We ran optB86b-vdW on W2Mo3 [C2/m] (+1% uniaxial strain along [001]) and found that its average DOS within approximately ±0.2 eV of the Fermi level is 0.578 states/eV per atom. When AgCo2Rh [P3m1] is calculated with revPBE, the average DOS within approximately ±0.2 eV of the Fermi level is 0.784 states/eV per atom, the avg. Fermi velocity vF is 3.762 10⁵ m/s, the spin polarization near the Fermi level is -35.44 % and the max. atomic spin moment ms is 1.873 μ_B. We ran DFT-LDA on Pd2Pt2GeSi3 [Pm] (at 20 GPa) and found that its average DOS within approximately ±0.2 eV of the Fermi level is 0.230 states/eV per atom. When SnZrSe2Te2 [P2/m] (on the lattice of ZrPtSe2Te2) is calculated with DFT (PBEsol), the average DOS within approximately ±0.2 eV of the Fermi level is 0.407 states/eV per atom. We ran DFT-LDA on Pt2AgNi [P4/mmm] and found that its average DOS within approximately ±0.2 eV of the Fermi level is 1.200 states/eV per atom, its avg. Fermi velocity vF is 3.109 10⁵ m/s, its spin polarization near the Fermi level is -12.27 % and its max. atomic spin moment ms is 0.487 μ_B. When SnInCuAu2 [P3m1] is calculated with PW91, the average DOS within approximately ±0.2 eV of the Fermi level is 0.324 states/eV per atom. When MoWN2 [Imm2] (+1% uniaxial strain along [100]) is calculated with r2SCAN meta-GGA (remark: doubtful: the average over energy may be far from the value at the Fermi level itself, and can even change the other way), the average DOS within approximately ±0.2 eV of the Fermi level is 0.410 states/eV per atom. We ran DFT (PBEsol) on Al3Co3TaTi [Pmm2] (at 3 GPa) and found that its average DOS within approximately ±0.2 eV of the Fermi level is 0.909 states/eV per atom. We ran DFT-LDA on VGeSi [Fdd2] (+0.75% uniaxial strain along [100]) and found that its average DOS within approximately ±0.2 eV of the Fermi level is 0.619 states/eV per atom. When Au [Fm-3m] is calculated with MS2, the average DOS within approximately ±0.2 eV of the Fermi level is 0.280 states/eV per atom, the avg. Fermi velocity vF is 13.52 10⁵ m/s, the arithmetic mean of the Voigt and Reuss shear moduli is 24.57 GPa, the Young's modulus (Voigt–Reuss–Hill average) is 70.47 GPa, the C11 is 196.4 GPa and the C12 is 169.3 GPa. Experimentally, it has a shear modulus of 27 GPa, a Young's modulus of 81 GPa (fcc), a C11 of 186 GPa (single crystal, 298 K, adiabatic) and a C12 of 161 GPa. We ran r2SCAN meta-GGA on YbSi [Cmcm] (+1% biaxial strain in the (100) plane) and found that its average DOS within approximately ±0.2 eV of the Fermi level is 0.319 states/eV per atom, its energy relative to the unstrained structure is 1.825 meV atom⁻¹ and its mean in-plane stress (negative in compression) is 1.243 GPa. We ran DFT-LDA on In2NAs [R3m] (-3% biaxial strain in the (0001) plane) and found that its average DOS within approximately ±0.2 eV of the Fermi level is 0.204 states/eV per atom, its energy relative to the unstrained structure is 17.63 meV atom⁻¹ and its mean in-plane stress (negative in compression) is -4.500 GPa.